Fe3Pd5 [P4/mmm], -0.8% uniaxial strain parallel to [100] by GGA-PBEsol → lattice constant c 14.93 Å, density 10.75 g/cm³, mean distance to the nearest neighbour 2.613 Å, shortest distance from Fe to its first shell of neighbours 2.607 Å, longest distance from Fe to its first shell of neighbours 2.701 Å, mean transverse strain 0.231 %
SZn [P3m1], biaxially strained by +1% in the (10-10) plane by GGA-PBEsol → theoretical smallest direct gap 1.986 eV; vs experiment: unstrained SZn (sphalerite, F-43m): band gap = 3.6 eV (at Γ)
AlH3 [R-3c], at 5 GPa by GGA-PBEsol → lattice constant a 4.156 Å, lattice constant c 11.54 Å, density 1.733 g/cm³, mean distance to the nearest neighbour 1.705 Å, shortest distance from H to its first shell of neighbours 1.705 Å, longest distance from H to its first shell of neighbours 1.705 Å; vs experiment: AlH3 (R-3c) at ambient pressure: density = 1.48 g/cm³; AlH3 (α, R-3c) at ambient pressure: a = 4.449, c = 11.804 Å
GeReTa [P-62m] by PET-OMat-S (machine-learned potential) (remark: without LO-TO splitting) → highest zone-center phonon frequency 300 cm-1
zincblende SnTe by WC (remark: doubtful: it includes the strain energy of another functional's geometry) → energy relative to the NiAs type structure 302.0 meV/atom
Co3Mn2Sn [P-3m1] by PBEsol+SOC → density of states within about 0.2 eV of the Fermi level 0.407 states/eV per atom, largest spin moment on one atom 3.017 μB, largest orbital moment on one atom, in size 0.032 μB
CaNb2O6Sr [P4/mmm] by MACE-MPA-0 (machine-learned potential) → formation energy -2.86 eV/atom
LiS [P6_3/mmc], biaxially strained by +4.5% in the (0001) plane by r²SCAN → hole mass (harmonic mean over directions) 0.909 m_e, energy relative to the unstrained cell 20.18 meV/atom, mean in-plane stress, positive in tension 4.064 GPa
β-O, under 0.5 GPa by HSE06+D3 → largest spin moment on one atom 0.831 μB
C2H8FN4O4P [Cc], at 1.5 GPa by r²SCAN+D3(BJ) → lowest optical phonon at the zone centre (negative if imaginary) 33.49 cm⁻¹
InNi3 [P6_3/mmc], -0.8% uniaxial strain parallel to [0001] by r²SCAN → net magnetic moment 0.21 μB/atom
C10H14O4Pt [P-1], -1.6% biaxial strain in the (001) plane by r²SCAN+rVV10 → theoretical smallest direct gap 2.618 eV
CaH6RuSr [F-43m] by HSE06 → formation energy -0.71 eV/atom
Ta5VIrSb [Pmm2] by GGA-PBEsol → shear modulus (Hill average) 94.28 GPa, Young's modulus (Hill average) 247.8 GPa, Poisson's ratio (Hill average) 0.314, longitudinal speed of sound in a polycrystal 4.721 km/s, transverse speed of sound in a polycrystal 2.458 km/s, elastic Debye temperature 319.2 K
Co3Mo2Si [P6_3/mmc] by SOGGA → formation energy -0.41 eV/atom
BiCuIn2 [R3m] by r²SCAN → density of states within about 0.2 eV of the Fermi level 0.419 states/eV per atom, mean Fermi velocity 9.321 10⁵ m/s
LiO2Sc [P6_3/mmc] by HSE06 → density 2.786 g/cm³, mean distance to the nearest neighbour 1.853 Å, lattice constant a 3.200 Å, lattice constant c 11.28 Å, mean distance from the Sc site to its 6 nearest neighbours 2.129 Å
AlMg2Pd [P4/mmm], -1.2% uniaxial strain parallel to [100] by WC → density of states within about 0.2 eV of the Fermi level 0.347 states/eV per atom, mean Fermi velocity 9.024 10⁵ m/s
AsB2N [Cm] by HLE17 → density of states within about 0.4 eV of the Fermi level 0.150 states/eV per atom
S3V [P-1] by HSE06+D3(BJ) → volume 16.7 Å³/atom
Cd4SeTe4Zn [Cm] by revM06 → theoretical band gap 2.91 eV
CuK4P2 [R-3m] by HSE06 → theoretical band gap 0.00 eV
Al3As7In2Sb2 [R3m] by PET-OMat-S (machine-learned potential) → volume 28.4 Å³/atom
HfS6SnTa [Cm] by OFR2 → density of states within about 0.2 eV of the Fermi level 0.242 states/eV per atom
L12 Al3Ti [Pm-3m] by MACE-MPA-0 (machine-learned potential) → shear modulus (Hill average) 66.43 GPa, Young's modulus (Hill average) 167.0 GPa, elastic constant C11 178.0 GPa, elastic constant C12 82.81 GPa, elastic constant C44 83.07 GPa, Poisson's ratio (Hill average) 0.257; vs experiment: Al3Ti (tI8, I4/mmm): shear modulus = 93 GPa (polycrystal, average of single-crystal constants); Al3Ti (I4/mmm): Young's modulus = 215 GPa, Poisson's ratio = 0.196 (ultrasonic pulse echo)
Cl6OSTi [P-1], biaxially strained by -1% in the (001) plane by HSE06+D3(BJ) → theoretical smallest direct gap 3.726 eV
Cu2LiY2 [P4/mbm], under 8 GPa by r²SCAN → lattice constant a 7.354 Å, lattice constant c 3.520 Å, density 5.440 g/cm³, mean distance to the nearest neighbour 2.702 Å, shortest distance from Li to its first shell of neighbours 2.923 Å, longest distance from Li to its first shell of neighbours 3.520 Å
Zr2TiPtS8 [P2/m] by HSE06+D3 → theoretical smallest direct gap 1.439 eV
Li3NpS4 [Fmmm] by GGA-PBEsol → lattice constant a 7.412 Å, lattice constant b 10.23 Å, lattice constant c 15.06 Å, density 4.491 g/cm³, mean distance to the nearest neighbour 2.538 Å
WMo2Ni2 [I4mm], -0.8% uniaxial strain along [001] by GGA-PBEsol → volume 13.4 Å³/atom
Cr [Im-3m], +1% biaxial strain in the (001) plane by r²SCAN → reflectance at 589 nm 62.49 %, refractive index at 589 nm 4.966, refractive index at 193 nm 0.528; vs experiment: unstrained Cr (Im-3m): refractive index = 3.19 (at 633 nm)
MgO6Sc2Sn [P-6m2] by GGA-PBEsol → formation energy -2.72 eV/atom